Calculated properties

We ran PBEsol on Ni2SiO4 (Fd-3m) (spins alternating (001) planes) and found that its largest atomic spin magnetic moment is 1.560 Bohr magnetons and its energy with respect to the ferromagnetically initialized state is 21.56 meV per Ni atom. Experiment gives Ni2SiO4 (Pnma) an ordered moment of 2.03 μB (for Ni, 2 K, neutron powder diffraction). We ran PBE on CoNiO₂ (P2/m) (+0.8% equibiaxial strain in (100)) and found that its largest atomic spin magnetic moment is 2.410 Bohr magnetons, its strain-induced change in total energy is 0.741 meV per atom and its mean in-plane stress (negative in compression) is 1.867 GPa. We ran HSEsol on Mn2ZnS3 (Immm) (+3% uniaxial strain along [001]) (remark: not the ground state) and found that its largest atomic spin magnetic moment is 4.359 Bohr magnetons. We ran PBE on SrAsFeMnO₆ (R3) (remark: not the ground state) and found that its largest atomic spin magnetic moment is 3.784 Bohr magnetons.